formula  symmetry  case  expt.  theory  result
monoclinic Na2H2PCl  #6  -  -  PBE+D3(BJ)  density 1.949 g/cm³; mean distance to the nearest neighbour 2.086 Å; lattice constant a 3.653 Å; lattice constant b 3.513 Å; lattice constant c 7.607 Å; β of the conventional cell 93.23 °
Fe3Al  Fm-3m  -  density 6.72 g/cm³, a = 5.792 Å (BiF3 type (D03))  PBE  density 6.770 g/cm³; mean distance to the nearest neighbour 2.493 Å; lattice constant a 5.757 Å; mean distance from the Fe site to its 8 nearest neighbours 2.493 Å
tetragonal NaZnAs  #129  -  a = 4.176 Å  PBEsol  density 4.529 g/cm³; mean distance to the nearest neighbour 2.727 Å; lattice constant a 4.120 Å; lattice constant c 7.054 Å; mean distance from the Zn site to its 4 nearest neighbours 2.569 Å
rhombohedral ordered LaGa0.5Al0.5O3  #148  -  -  PBEsol  density 6.953 g/cm³; mean distance to the nearest neighbour 2.015 Å; lattice constant a 5.438 Å; lattice constant c 13.16 Å; mean distance from the La site to its 6 nearest neighbours 2.569 Å
trigonal ZrGeSi2O8  #143  -  -  r²SCAN  density 2.577 g/cm³; mean distance to the nearest neighbour 1.653 Å; lattice constant a 5.278 Å; lattice constant c 9.294 Å; mean distance from the Zr site to its 4 nearest neighbours 1.952 Å
Mn5PtNi4  P4/mmm  -  -  PBEsol  density 9.484 g/cm³; mean distance to the nearest neighbour 2.506 Å; lattice constant a 2.831 Å; lattice constant c 15.40 Å; mean distance from the Mn site to its 12 nearest neighbours 2.628 Å
orthorhombic FeCoPd  #44  -  -  PBEsol  density 9.958 g/cm³; mean distance to the nearest neighbour 2.514 Å; lattice constant a 2.631 Å; lattice constant b 3.466 Å; lattice constant c 8.089 Å; mean distance from the Pd site to its 12 nearest neighbours 2.612 Å
orthorhombic BaSnSTe  #25  -  -  PBEsol  density 5.196 g/cm³; mean distance to the nearest neighbour 2.898 Å; lattice constant b 5.719 Å; lattice constant c 10.77 Å; mean distance from the Sn site to its first shell of neighbours 2.879 Å
AuCu2  P-3m1  -  -  PBEsol  density 13.19 g/cm³; mean distance to the nearest neighbour 2.549 Å; lattice constant a 2.738 Å; lattice constant c 6.285 Å; mean distance from the Cu site to its 12 nearest neighbours 2.663 Å
In2GaPSb2  P3m1  -  -  PBEsol  density 5.388 g/cm³; mean distance to the nearest neighbour 2.609 Å; lattice constant a 4.362 Å; lattice constant c 10.73 Å; mean distance from the P site to its 4 nearest neighbours 2.607 Å
trigonal MoNb2CN2  #156  -  -  r²SCAN  density 8.288 g/cm³; mean distance to the nearest neighbour 2.162 Å; lattice constant a 3.105 Å; lattice constant c 7.720 Å; mean distance from the Mo site to its 6 nearest neighbours 2.215 Å
orthorhombic BaPbHf2O6  #38  -  -  PBEsol  density 9.357 g/cm³; mean distance to the nearest neighbour 2.160 Å; lattice constant a 8.254 Å; lattice constant b 5.830 Å; lattice constant c 5.882 Å; mean distance from the Hf site to its 6 nearest neighbours 2.072 Å
trigonal BSbO4  #152  -  -  r²SCAN  density 4.741 g/cm³; mean distance to the nearest neighbour 1.542 Å; lattice constant a 4.659 Å; lattice constant c 10.99 Å; mean distance from the Sb site to its 4 nearest neighbours 1.885 Å
hexagonal La4Sb2O3  #187  -  -  PBE  density 6.188 g/cm³; mean distance to the nearest neighbour 2.626 Å; lattice constant a 7.649 Å; lattice constant c 4.487 Å; mean distance from the Sb site to its 6 nearest neighbours 3.148 Å
CaMgOS  P21/m  Pm order with 50% unlike pairs  -  PBEsol  density 3.042 g/cm³; mean distance to the nearest neighbour 2.328 Å
monoclinic GePb2O6  #5  -  -  PBE  density 7.753 g/cm³; mean distance to the nearest neighbour 1.958 Å; lattice constant a 10.41 Å; lattice constant b 4.193 Å; lattice constant c 5.994 Å; β of the conventional cell 107.3 °
ZrTiSi2  Pmmn  -  -  PBEsol  density 5.008 g/cm³; mean distance to the nearest neighbour 2.604 Å; lattice constant a 3.669 Å; lattice constant b 7.447 Å; lattice constant c 4.740 Å; mean distance from the Si site to its 8 nearest neighbours 2.663 Å
orthorhombic CsSnI2Br  #74  Imma order  -  PBEsol  density 4.477 g/cm³; mean distance to the nearest neighbour 3.221 Å; lattice constant a 8.419 Å; lattice constant b 12.29 Å; lattice constant c 8.395 Å
tetragonal Na2CdSnS4  #121  -  -  PBEsol  density 3.876 g/cm³; mean distance to the nearest neighbour 2.596 Å; lattice constant a 7.270 Å; lattice constant c 6.571 Å; mean distance from the S site to its 2 nearest neighbours 2.493 Å
tetragonal Sr2ScNbO6  #123  -  -  PBEsol  density 5.167 g/cm³; mean distance to the nearest neighbour 2.126 Å
rhombohedral V2MnCoAs2  #160  -  -  PBE  density 7.196 g/cm³; mean distance to the nearest neighbour 2.359 Å; lattice constant a 3.920 Å; lattice constant c 19.01 Å; mean distance from the As site to its 4 nearest neighbours 2.393 Å
monoclinic GaBiTe4  #10  -  -  PBE+D3(BJ)  density 7.358 g/cm³; mean distance to the nearest neighbour 2.918 Å; lattice constant a 6.997 Å; lattice constant b 3.300 Å; lattice constant c 7.790 Å; β of the conventional cell 98.03 °
trigonal PbNbCSn  #156  -  -  PBE  density 8.067 g/cm³; mean distance to the nearest neighbour 2.326 Å; lattice constant a 3.407 Å; lattice constant c 8.820 Å; mean distance from the Nb site to its first shell of neighbours 1.948 Å
orthorhombic W3N8  #65  -  -  PBE  density 8.154 g/cm³; mean distance to the nearest neighbour 1.968 Å; lattice constant a 6.632 Å; lattice constant b 10.45 Å; lattice constant c 3.899 Å; mean distance from the N site to its first shell of neighbours 2.104 Å